Simulation summary

| formula | symmetry | expt. | theory | result |
|---|---|---|---|---|
| YTaO4 | P-4m2, #115 | YTaO4 (P2/c): volume 12.22 Å³/atom (diffraction) | SevenNet-l3i5+D3(BJ) (machine-learned potential) | volume 11.3 Å³ per atom |
| BiTaSe4 | I41/a | - | DFT-PBE | theoretical band gap 0.52 eV |